HfPtS2Se2 (space group Pm), -3% uniaxial strain along [010], other dimensions held by PBE+D3(BJ) -> ⟨d_NN⟩ 2.466 Å, shortest Hf–neighbor distance in the first coordination shell 2.472 Å, distance from hafnium to the furthest atom in its first coordination sphere 2.697 Å
aluminum nitride (AlN) by LDA -> volume 10.1 Å³ per atom [experiment: volume 10.43 Å³/atom (diffraction)]